Ag [R-3m] was studied in r2SCAN+rVV10, where its atomic volume equals 16.9 A^3/atom. Measurements on Ag (Fm-3m) find a volume of 17.06 Å³/atom (diffraction).
Within r²SCAN, CuInS4Ti [#74] is found to have a density of 4.33 g/cm^3, an E_hull (compound itself excluded from the hull) of 25 meV per atom and a cohesion energy of 4.24 eV atom⁻¹.
Within r²SCAN, ordered HfGe0.4Si0.6O4 [#82] is found to have an E_f of -3.19 eV atom⁻¹.
Within r²SCAN, RbZr10O4N8 [P21/m] is found to have an E_f of -2.29 eV atom⁻¹.
LaNO4 [#189] was studied in r²SCAN, where its density equals 4.58 g/cm^3 and its cohesion energy equals 5.14 eV atom⁻¹.
NbGa2 [Pnma] was studied in r²SCAN, where its atomic volume equals 16.1 A^3/atom.
Within r²SCAN, Mg2O8Ti3 [#212] is found to have a compression modulus of 131 GPa.
K2Sc9Te12 [#162] was studied in r2SCAN+rVV10, where its surface energy of the most stable facet and termination equals 0.34 J/m^2.
Lu2Mo3O12 [Pbcn] was studied in r²SCAN, where its self-trapping energy of the electron polaron equals 0.71 eV, its self-trapped electron level depth equals 1.82 eV and its small electron polaron binding energy on a metal or metalloid site equals 0.71 eV.
the (110) Pd6SnTh surface [#225] was studied in r²SCAN, where its surface energy equals 1.41 J/m^2.
Within r2SCAN+rVV10, BaMg6N6Sr2 [#162] is found to have an E_f of -0.88 eV atom⁻¹.
Within PBEsol, BIr3Sc [#221] is found to have a rigidity modulus of 135 GPa and an elastic modulus (E) of 344 GPa.
Cl8In2Mn3 [#12] was studied in HSE06, where its theoretical smallest direct band-gap energy Eg,dir equals 4.20 eV.
Within r²SCAN, the (01-18) surface of KTiO(OH)3 [R-3c] is found to have a surface energy of 0.29 J/m^2.
AgCuPd2 [#123] was studied in r2SCAN+rVV10, where its rigidity modulus equals 44 GPa and its elastic modulus (E) equals 122 GPa.
Ra7H12Cl2 [P-6] was studied in r²SCAN, where its rigidity modulus equals 17 GPa and its elastic modulus (E) equals 43 GPa.